Task: estimate the GGA-PBEsol result for Zn₆As₃P (R3̄m).
Answer: volume 19.4 Å³ per atom

Q: What does DFT-LDA give for SnSi5C6 (P3m1) (-3% uniaxial strain along [11-20])?
A: The volume is 10.8 Å³ per atom.

Task: estimate the GGA-PBEsol result for breithauptite (NiSb) (P63/mmc) (+1% uniaxial strain along [0001]).
Answer: volume 16.9 Å³ per atom
In the lab, unstrained NiSb (P63/mmc) shows a volume of 17.28 Å³/atom (diffraction).

Q: What does PBE+D3(BJ) give for Al₂Cd (I4/mmm)?
A: The volume is 18.0 Å³ per atom.